Simulation summary

LiCaAlF6 (LiCAF); LAK; a 4.984 Å; c 9.641 Å [observed: a = 5.008, c = 9.643 Å]
Cd2SnO4 (space group Pbam); HSEsol; a 5.521 Å; unit-cell edge length b 9.845 Å; c 3.169 Å [observed: a = 5.546, b = 9.888, c = 3.193 Å (diffraction, on the paper's own axes)]